First-principles data

Pt4Al5Si3 in P-43m, wavelength: 532, thickness: 10 | PBEsol, from the optical spectrum | plasma energy of the free electrons: 5.63 eV
Y3InH4 in P4/mmm | r²SCAN | density: 5.22 g/cm³ | energy above competing phases: -3 meV/atom | cohesive energy: 3.80 eV/atom | states at Fermi level: 0.25 per eV per atom
NaCl-type NdS | PBEsol, at 300 K with vibrations | volume at 300 K with vibrations by PBEsol: 23.17 Å³ per atom [lab value: volume = 23.33 Å³/atom (diffraction)]
CsGeI3 in R3m | vdW-DF-cx | formation energy: -0.86 eV/atom
Cu2ScInO4 in R-3m | HSE06 | volume: 13.2 Å³/atom
CoNi2Be2Si2 in R-3m | phonons alone in r2SCAN, at 300 K | mean free path of electrons at 300 K in r2SCAN: 33.6 nm
Tc3SnAs6 in Cmce | HSE06 | calculated band gap: 0.96 eV
CaPtN in P4/mmm | r2SCAN+rVV10, for the best-conducting or the mean polarisation | energy of the lowest plasmon for the best-conducting or the mean polarisation: 4.08 eV
ordered Hg0.25Zn0.75Se in I-42m | r²SCAN | formation energy: -0.69 eV/atom
LaRhIn5 in P4/mmm | PBEsol | logarithmic mean energy of the phonons that couple: 11.4 meV | product of λ and the phonons' mean square energy: 43 meV²
K2Zn(CO3)2 in R-3m | HSE06 | calculated band gap: 5.05 eV
MgTlAs in F-43m | r2SCAN+rVV10 | volume: 24.5 Å³/atom
SbOCl in C2/m | HSE06+D3 | calculated least direct gap: 3.50 eV | density: 4.58 g/cm³ | energy above competing phases: 9 meV/atom [lab value: SbOCl (P21/c): density = 4.36 g/cm³ (single crystal, X-ray density from cell, X-ray diffraction)]
CaSnN2 in R-3m | r²SCAN | hole mass in the heaviest direction: 0.89 mₑ | holes' distance to the next band at their edge: 0.48 eV | least vertical distance from the electrons' band to the next, near its edge: 2.24 eV | holes' least distance to the next band, among the states near their edge: 0.00 eV | distance from the electrons' edge to the other spin's: 0.00 eV | distance from the holes' edge to the other spin's: 0.00 eV
dolomite-type SrSn(BO3)2 | DD-r2SCANH with spin-orbit coupling | calculated band gap: 7.81 eV
ZrOS in P213 | r²SCAN | magnetic moment: 0.00 μB/atom
AcTaO4 in C2/c | HSE06 | calculated least direct gap: 6.09 eV
Sn3Te2I2 in R-3m | r²SCAN | volume: 36.9 Å³/atom
AgPbBr3 in R3c | r2SCAN, of the electrons alone, at long wavelengths | birefringence: 0.025 | refractive index: 2.204
MgZn(OH)4 in P-3m1 | r2SCAN+rVV10 | volume: 7.8 Å³/atom
LaAgSb2 in P4/nmm | r2SCAN+rVV10 | spin polarisation of the current, negative for the minority spin: 0.0 % | root-mean-square Fermi velocity: 9.67 10⁵ m/s | lowest plasma frequency of any direction: 1.03 eV | resistivity times mean free path: 27.6 10⁻¹⁶ Ω m² | resistivity times mean free path, along the best axis: 18.9 10⁻¹⁶ Ω m² | resistivity times mean free path, along the worst axis: 374.3 10⁻¹⁶ Ω m²
Ag2MgGeS4 in I-4 | r2SCAN with independent particles and r2SCAN's gap, where absorption reaches 1 per μm | photon energy at which absorption reaches 1 per μm: 1.86 eV
KVO3 in Pbcm | the Bethe-Salpeter equation (on r2SCAN's bands) | binding energy of the lowest singlet exciton by the Bethe-Salpeter equation: 2.111 eV | separation of the lowest singlet from the first that isn't dark: 4 meV | height of the lowest singlet exciton above the lowest triplet: 372.6 meV
ThIrSn in P-62m | PBEsol | density: 13.60 g/cm³ | states at Fermi level: 0.22 per eV per atom